First-principles data

[HSE06@PBE] Hf3S5Se (R3): theoretical VBM–CBM gap = 1.9 eV; vs expt.: Hf3S5Se (alloy, P-3m1): band gap = 1.73 eV (300 K, optical absorption edge)
[PBE] CoNi3Si8 (Pm-3m), Zn_{Si} defect, 1-in-16 replacement: near-Fermi-level density of states (DOS, window half-width ≈ 0.4 eV) = 0.224 states/eV per atom
[PBE] ScAlN2 (I4_1/amd), (001) slab, film thickness 4.2 Å: CBM depth below vacuum = 2.4 eV
[PBEsol] ZrTiN2 (P-6m2), (11-20) slab, film thickness 4.6 Å: γ_surf = 2.9 J/m2
[HSE06] GeBiGaSe4, atomically thin sheet: CBM depth below vacuum = 4.6 eV
[r²SCAN+D3(BJ)] alpha-SnO (P4/nmm), F substituting for O, 1 in 16: a = 3.793 Å, unit-cell edge length c = 4.698 Å, average bond length at the dopant site (4 nearest neighbors) = 2.369 Å, volumetric strain based on volume per atom = -1.858 %
[vdW-DF] MoN (molybdenum mononitride) (P6_3/mmc), C_{i} (q = 0) defect, 32-atom simulation cell: near-Fermi-level density of states (DOS, window half-width ≈ 0.4 eV) = 0.372 states/eV per atom
[PBE] Fe3PtNi2 (Cmmm), (100) slab, film thickness 3.7 Å: near-Fermi-level density of states (DOS, window half-width ≈ 0.2 eV) = 1.040 states/eV per atom, spin polarization P close to the Fermi level = -53.44 %, maximum atom-resolved spin moment = 2.989 μB
[HSEsol] wurtzite InN (P63mc), (10-10) surface, 12.3 Å film: theoretical VBM–CBM gap = 0.9 eV; vs expt.: bulk InN (P63mc): band gap = 0.7 eV (photoluminescence)
[WC] antifluorite magnesium germanide, (111) slab, film thickness 3.7 Å: ionization potential (IP) = 3.6 eV
[PBEsol] Sr4Te3S (Pm-3m): direction-averaged optical dielectric constant = 5.910, mean long-wavelength refractive index = 2.431, birefringence n∥ − n⊥ relative to the optic axis = 0.000
[PBE+rVV10L] 4H-germanium: theoretical ε(lowest unoccupied) − ε(highest occupied) = 0.000 eV
[PBE] BiSb3SeTe5 (Cm): lowest ω_opt(Γ) (< 0 if imaginary) = 32.10 1/cm
[PBE] Pb5S3Se2 (R-3m), (11-20) surface, 4.2 Å film: ionization potential (IP) = 4.8 eV
[PBE+U] Cu4OS (P-43m), (110) slab, film thickness 9.6 Å (remark: doubtful: it includes the strain energy of another functional's geometry): γ_surf = 0.5 J/m2
[r²SCAN+D3(BJ)] SrAuSi3 (I4mm), (100) slab, film thickness 8.8 Å: work function Φ = 3.7 eV
[r²SCAN+rVV10] WMo3Se2Te6 (Pm), Te_{Se} (q = 0) defect (next to 1 Mo and 2 W), 24-atom simulation cell: average outward relaxation of the first-neighbor shell around the defect = 0.047 Å, max. displacement of host atoms = 0.054 Å
[MACE-MPA-0 (machine-learned potential)] ZrTi3GaAl3 (Pm): polycrystalline shear modulus in the Voigt-Reuss-Hill approximation = 64.72 GPa, VRH Young's modulus = 163.9 GPa, highest phonon frequency at q = 0 for the cell used in the calculation = 301.2 1/cm, mixing enthalpy with respect to Pmmm Ti4GaAl3 and Pmmm Zr4GaAl3 = 23.15 meV/atom
[optB88-vdW] In5AlAs6 (Cm), As_{In} (q = 0) defect (site 1 of 5), supercell size: 36 atoms, reference: pure elements (remark: doubtful: it includes the strain energy of another functional's geometry): formation enthalpy = 1.6 eV
[r2SCAN] Ba2TiTaO6 (P4/mmm): V/N = 13 Å^3/atom
[PET-OMat-S (machine-learned potential)] Ge7Sn2Si (Imm2): polycrystalline shear modulus in the Voigt-Reuss-Hill approximation = 35.30 GPa, VRH Young's modulus = 86.33 GPa, highest phonon frequency at q = 0 for the cell used in the calculation = 340.7 1/cm, mixing enthalpy with respect to Cm Ge7Si3 and Cm Ge7Sn3 = 16.16 meV/atom, ν_VRH = 0.223, Vickers hardness (empirical model) = 5.330 GPa
[SevenNet-l3i5 (machine-learned potential)] Cu3Al (P21/m), neutral Cu vacancy (next to 1 Al and 11 Cu), 32-atom cell, Cu-rich: formation enthalpy = 1.1 eV
[LDA] rhombohedral Bi2Te3 (R-3m), sheet, 2 layers: conduction-band effective mass = 0.08 m_0
[SCAN] HfZrSe4 (P-3m1), Cu_{i} (q = 0) defect, supercell size: 24 atoms, reference: pure elements (remark: doubtful: it includes the strain energy of another functional's geometry): formation enthalpy = 0.6 eV
[PBEsol] L21 Ru2FeSn, (110) slab, film thickness 8.7 Å: magnetic moment = 0.9 μB/atom
[PBEsol+SOC] ScNb (P-6m2), (11-20) surface, 9.2 Å film: work function Φ = 3.2 eV
[LDA] Bi4SeTe5 (P2/m), sheet, 2 layers: ionization potential (IP) = 5.3 eV
[r2SCAN] RuO2 (ruthenium dioxide) (P4_2/mnm), (001) slab, film thickness 4.6 Å: work function Φ = 4.5 eV; vs expt.: RuO2 (P42/mnm): work function = 4.8 eV
[PBEsol] IrSe2 (Pa-3): near-Fermi-level density of states (DOS, window half-width ≈ 0.4 eV) = 0.700 states/eV per atom
[HSE06] SnSSe (Cm), Sb_{Se} defect (site 1 of 3), 1-in-9 replacement (remark: doubtful: the step to a band edge, which was taken from another method's bands, may not hold here): theoretical ε(lowest unoccupied) − ε(highest occupied) = 0.000 eV
[rigid-ion Morse (force field)] Gd2O3 (gadolinium oxide) (R-3c), (0001) slab, film thickness 5.0 Å: γ_surf = 1.2 J/m2
[PBE] LaAgF4 (R-3m), neutral F interstitial, 24-atom cell (remark: doubtful): theoretical maximum gap around the Fermi energy = 2.940 eV